First-principles data

α-sodium metavanadate, +0.5% isotropic strain within the (100) plane | DFT-HSE06 | calculated energy gap: 4.81 eV; vs expt.: unstrained NaVO3 (C2/c): band gap 3.1 eV (powder, 295 K, diffuse reflectance)
RuSTe in Cm, -1% biaxial strain in the (001) plane | DFT-PBEsol | density of states N(E) averaged over approximately EF ± 0.2 eV: 0.601 states/eV per atom | strain energy: 2.618 meV atom⁻¹ | mean in-plane stress (negative in compression): -2.054 GPa
TaV3O8 in Cmmm | PET-OMat-S (machine-learned potential) | arithmetic mean of the Voigt and Reuss shear moduli: 103.2 GPa | VRH Young's modulus: 267.8 GPa
tetragonal Sr2ZnN2 in No. 139, +1% isotropic strain within the (001) plane | DFT-PBEsol (remark: without LO-TO splitting) | highest optical phonon frequency at Γ: 667 cm^-1
orthorhombic cesium calcium iodide | DFT-PBEsol | E_f: -1.81 eV per atom
cubic SrMg2 in No. 227 | PET-OMAD-S (machine-learned potential) | average volume per atom: 30.6 Å³ per atom; vs expt.: SrMg2 (P63/mmc): volume 31.40 Å³/atom (diffraction)
rhombohedral TiYSc2O6 in No. 155, under 10 GPa pressure | DFT-PBE | change in cell volume: -6.873 %
monoclinic lead hafnate in No. 8 | DFT (LDA) | calculated energy gap: 1.53 eV; vs expt.: PbHfO3 (perovskite, Pbam): band gap 3.4 eV (optical measurement)
orthorhombic SnGeS2 in No. 36 | vdW-DF-cx | calculated minimum vertical band gap: 0.700 eV
rhombohedral In2PN in No. 160 | DFT-PBEsol | volumetric mass density: 5.657 g/cm³ | nearest-neighbor distance averaged over all atoms: 2.267 Å | a-axis lattice constant: 3.819 Å | lattice parameter c: 19.14 Å | average N-site bond length (4 nearest neighbors): 2.253 Å
monoclinic barium dititanate in No. 5, -3.6% isotropic strain within the (100) plane | DFT-PBEsol | effective mass of electrons: 0.93 mₑ
ZrSnP2Cl2, 2D form, keeping the ZrTiP2Cl2 lattice | DFT-HSE06 | calculated energy gap: 0.00 eV
rhombohedral In2Ga3As5 in No. 160 | DFT-PBE | E_f: -0.28 eV per atom
L21 FeCo2Ge | DFT-PBE | average volume per atom: 11.8 Å³ per atom
tetragonal niobium phosphide in No. 109, +2% isotropic strain within the (001) plane | MACE-MPA-0 (machine-learned potential) | average volume per atom: 15.9 Å³ per atom
alpha-tantalum hemicarbide in No. 164, +1% isotropic strain within the (0001) plane | PW91 | average volume per atom: 14.2 Å³ per atom; vs expt.: unstrained Ta2C (P-3m1): volume 13.77 Å³/atom (293 K, diffraction)